First-principles data

compound & space group & system & theory & remark & result & measured \\
\hline
MgBeSi2P4 & I-4 & (100) surface & DFT-r2SCAN & - & E_vac − E_VBM 5.02 eV & - \\
ScGa(BO₃)₂ & R3̄, #148 & - & r2SCAN, from the elastic constants & - & polycrystalline P-wave velocity VP 8.89 km/s; polycrystalline shear wave velocity vs 4.91 km/s; Debye temperature (TD) derived from the elastic tensor 765 K & - \\
HfTi₄Te₁₀ & P3̄m1, #164 & - & r2SCAN+rVV10 & - & spectral width of the hyperbolic region 0.00 eV; C* (CIE L*C*h) 3; L* colour parameter 66; colour coordinate a* 2; b* -2; lowest of the three principal plasma energies 1.68 eV & - \\
YHg₃(0001) & P6₃/mmc, #194 & - & DFT-r2SCAN & - & E_vac − EF 3.86 eV & - \\
Mn13Ge2 & P-1 & - & r2SCAN+DMFT at 600 K with a fixed double counting, paramagnetic, from the conductivity under 0.5 eV & - & DMFT plasma energy from the partial conductivity sum rule with a cutoff of 0.5 eV 3.82 eV & - \\
SnAs2S6 & R3 & - & r2SCAN+rVV10 & - & total magnetic moment per atom 0.00 μB per atom & - \\
Ag2HgSiSe3S & Pmn21 & (120) surface & DFT-r2SCAN & perhaps lowered by a distortion & surface energy σ 0.17 J/m² & - \\
pyrochlore Lu₂Ge₂O₇ & Fd3̄m, #227 & temperature: 300 & Boltzmann equation in r2SCAN+U & - & average lattice thermal conductivity at 300 K (r2SCAN+U) 4.17 W m⁻¹ K⁻¹; κ_lat along the lowest-conductivity axis (T = 300 K, BTE, r²SCAN+U) 4.17 W m⁻¹ K⁻¹; ratio of κph along the most conductive direction to that along the least conductive (300 K, Boltzmann equation, r²SCAN+U) 1.00; average phonon linewidth-to-frequency ratio at 300 K from the Boltzmann transport equation with r2SCAN+U 2.72 %; proportion of κ_lat due to intermode phonon tunnelling at 300 K (Boltzmann transport, r²SCAN+U) 15.31 % & - \\
Rb₂TeO₃ & C2/m, #12 & - & DFT-HSE06 & - & mean atomic volume 24.1 A^3/atom & volume = 22.73 Å³/atom (diffraction) \\
Er4CdS7 & Cm & - & r2SCAN+rVV10 & - & mean atomic volume 21.7 A^3/atom & - \\
Hf6RuBi2 & P-62m & gap: HSE06 & r2SCAN, with independent particles & - & thickness for OD 3 at 193 nm 45 nm; optical constant n of the film at a wavelength of 193 nm 1.75; 193 nm k value of the film 2.35 & - \\
ZrRh₃B(210) & Pm3̄m, #221 & - & DFT-r2SCAN & - & E_vac − EF 4.03 eV & - \\